Simulation summary

Calculations on Al₃Cu₂PtSc₃ (P6̄2m) with PBEsol yield a calculated bandgap energy of 0.00 eV.

Calculations on Al₃Ga₂BAs₆ (Cm) ((010) biaxial strain, ε = +2.4%) with M08-SO yield a calculated bandgap energy of 3.33 eV.

Calculations on Cd2Mg3S3Se2 (Imm2) with GW (G₀W₀@r2SCAN) yield a calculated bandgap energy of 3.21 eV.

Calculations on YbAu3B2 (P6/mmm) (on the lattice of YbRh3B2) with r²SCAN (remark: 4f levels left out) yield a calculated bandgap energy of 0.00 eV.

With r²SCAN, we obtain for SnRh₂Ba (R3̄m) a calculated bandgap energy of 0.00 eV.

Calculations on AgBa₂LiP₂ (P6̄m2) with HSE06 yield a calculated bandgap energy of 1.12 eV.

With GLLB-SC, we obtain for SrPbZn2O2S2 (P3m1) (+2.4% uniaxial strain along [11-20]) a calculated bandgap energy of 3.96 eV.

With r²SCAN, we obtain for GaCoGe (P4/nmm) a calculated bandgap energy of 0.00 eV.

Calculations on C₂Cl₄N₃As (Cmcm) with HSE06+D3(BJ) yield a calculated bandgap energy of 4.23 eV.

Measurements on unstrained Y2O3 (Ia-3) find a band gap of 5.6 eV (approximate value). With HSE06, we obtain for Gd2S3-type Y₂O₃ (uniaxial strain ∥ [010]: -1%) a calculated bandgap energy of 4.32 eV.

In the lab, unstrained GaCd2AgS4 (Pmn21) shows a band gap of 2.28 eV (single crystal, 297 K, optical absorption edge). Calculations on wurtz-stannite GaCd₂AgS₄ ((001) biaxial strain, ε = -1.5%) with HSE06 yield a calculated bandgap energy of 2.22 eV.

With rVV10, we obtain for C₈H₆N₂O₂Te₄ (P1̄) ((010) plane strained biaxially by +2%, remaining dimensions unchanged) a calculated bandgap energy of 0.00 eV.

When AlPO4 (phase not stated) is measured, the optical gap is 8.1 eV. Calculations on AlPO4 (Cmcm) with GW (G₀W₀@r2SCAN) yield a calculated bandgap energy of 8.61 eV.

With LDA, we obtain for ordered Mg₀.₅Zn₀.₅Se (P6̄m2) ([0001] axis strained by +3%, remaining dimensions unchanged) a calculated bandgap energy of 0.00 eV.

Calculations on Al₃Sc₉SO₂ (P3̄m1) (same cell size and shape as Y₉Al₃SO₂) with AM05 yield a calculated bandgap energy of 0.00 eV.

Calculations on Nb₃Hf₃N₄O₆ (Amm2) with HSE06 yield a calculated bandgap energy of 0.00 eV.

With HSE06, we obtain for AgLuO₂ (P6₃/mmc) (strained +3.38% in shear between [0001] and [11̄00]) a calculated bandgap energy of 3.58 eV.

With PBEsol, we obtain for LaLiGa (P63/mmc) a calculated bandgap energy of 0.00 eV.

Calculations on Al₂CuNiCo (P3m1) (P = 12 GPa) with r²SCAN yield a calculated bandgap energy of 0.00 eV.

Calculations on Cu₂Au₂O₃ (I4₁/amd) with PBEsol+U yield a calculated bandgap energy of 0.00 eV.

In the lab, Si (P63/mmc) shows a band gap of 1.2 eV (4-layer polytype, optical transmission). With GW (G₀W₀@PBE), we obtain for hexagonal diamond Si a calculated bandgap energy of 1.00 eV.

With HSE06, we obtain for MgBeZn2Se4 (Fmm2) a calculated bandgap energy of 3.15 eV.

With PBEsol, we obtain for ordered Zr₂CTe₀.₅Se₀.₅ (P6̄m2) a calculated bandgap energy of 0.00 eV.

With rev-vdW-DF2, we obtain for CTe₂ (Pnma) a calculated bandgap energy of 1.03 eV.

Calculations on MoVSe₄ (Cm) with HSE06+D3(BJ) yield a calculated bandgap energy of 0.00 eV.

Calculations on Cd3ZnS2Te2 (R3m) (+1% biaxial strain in the (0001) plane, other dimensions held) with HSE06 yield a calculated bandgap energy of 0.96 eV.

Calculations on MgCd2Zn4Te7 (R3m) (+1.5% biaxial strain in the (0001) plane) with HSE06 yield a calculated bandgap energy of 1.74 eV.

Calculations on ScKSe₂ (P4/mbm) with GW (G₀W₀@r2SCAN) yield a calculated bandgap energy of 2.32 eV.

Calculations on C6Al2Cl10N2S4 (P-1) (at 4.5 GPa) with HISS yield a calculated bandgap energy of 1.75 eV.

Calculations on AlCd₂ (Immm) (same cell size and shape as Ag₂Al) with OFR2 yield a calculated bandgap energy of 0.00 eV.

With MS-B86bl, we obtain for SnCdPb₂Se₄ (R3m) a calculated bandgap energy of 0.41 eV.

Calculations on Cs₃H₂F (Immm) with GW (G₀W₀@PBEsol) yield a calculated bandgap energy of 4.96 eV.